Computed values

rhombohedral Al2Ca2Ge2Te (R-3m, No. 166); r2SCAN; volume: 24 Å³/atom
Y2Pt2O7 (Fd-3m); HSE06; calculated band gap: 3.2 eV
rhombohedral BiSn2Sr (R-3m, No. 166), neutral v_Bi, Bi-rich; r2SCAN; defect formation energy: 0.3 eV
trigonal Ge5Sc6Se18 (P-3m1, No. 164); r2SCAN+rVV10; shear modulus: 12 GPa; Young's modulus: 32 GPa
orthorhombic IrLa2Ni2(010) slab (Cmce, No. 64), no spin; r2SCAN; surface energy: 0.9 J/m2
orthorhombic BaLaO4Sc (Pnma, No. 62); r2SCAN; mean electron mass: 0.81 m_e
HfTi2 (P6/mmm), (11-21) surface; r2SCAN; work function: 3.5 eV
ErScNi (Pmc21); r2SCAN; bulk modulus: 72 GPa
monoclinic N2O5Zr4 (C2/m, No. 12); PBEsol; density: 5.01 g/cm³; energy above competing phases: 83 meV/atom
orthorhombic BaIrZn2 (Cmcm, No. 63); r2SCAN; net moment: 0.0 μB/atom
orthorhombic GeN2TeZr6 (Pmmn, No. 59); PBEsol; bulk modulus: 159 GPa
Be5Ge2Si3N10 (C222), (401) surface; r2SCAN; surface energy: 2.7 J/m2
tetragonal gallium(III) sulfide (Ga2S3) (I4cm, No. 108); r2SCAN; energy of formation: -0.8 eV/atom; vs measured: Ga2S3 (Cc): formation enthalpy = -516 kJ/mol (298 K, thermochemical tables)
Li3La(CN2)3 (R3c); r2SCAN+U ΔSCF, scaled to measurement; estimated energy of Ce³⁺'s lowest 4f-5d absorption: 3.23 eV
orthorhombic FeO16Sn2Ti5 (Pmmm, No. 47); r2SCAN+U; largest atomic moment: 3.43 μB; magnetisation: 0.00 T; lead of parallel spins over the best other order: -2 meV per magnetic atom
monoclinic Al4AsP3 (P2/m, No. 10); r2SCAN; calculated least direct gap: 1.51 eV